DFT results

We ran GGA-PBE on TiN (remark: without LO-TO splitting) and found that its top zone-centre optical mode is 506 cm⁻¹. When CaZn5 (P6/mmm, No. 191) is calculated with PET-OMAD-S (machine-learned potential), the cell volume per atom is 16.7 Å^3/atom. When HgZnSSe (R3m) is calculated with GGA-PBEsol, the cell volume per atom is 23.8 Å^3/atom. We ran GGA-PBE on Tl3AsSe3 (R3m, No. 160) (ε_biax = -1% in the (10-10) plane) and found that its lowest optical phonon frequency at Γ (imaginary shown as negative) is 17.26 cm⁻¹. We ran GGA-PBEsol on Zn4GeSiO8 (I-4, No. 82) (+0.75% uniaxial strain parallel to [001]) and found that its a-axis lattice constant is 7.055 Å, its cell length c is 6.580 Å, its ρ is 4.971 g cm⁻³, its mean nearest-neighbour (NN) spacing is 1.777 Å, its minimum first-shell coordination distance d_min of O is 1.651 Å and its first-shell O bond distance (max.) is 1.956 Å. When fluorite-type VH2 is calculated with GGA-PBE, the ρ is 4.712 g cm⁻³, the mean nearest-neighbour (NN) spacing is 1.823 Å, the a-axis lattice constant is 4.211 Å and the average V-site bond length (8 nearest neighbors) is 1.823 Å. In experiments on VH2 (Fm-3m), the density is 4.55 g/cm³ and a = 4.24 Å (γ, fcc dihydride). When Cu2HgSnS4 (I-42m, No. 121) is calculated with LDA+U, the theoretical band-gap energy is 0.16 eV. As measured, it has a band gap of 0.9 eV (powder, diffuse reflectance). We ran r²SCAN on TiMo2SnS8 (C2/m) and found that its near-Fermi-level density of states (DOS, window half-width ≈ 0.4 eV) is 0.478 states/eV per atom.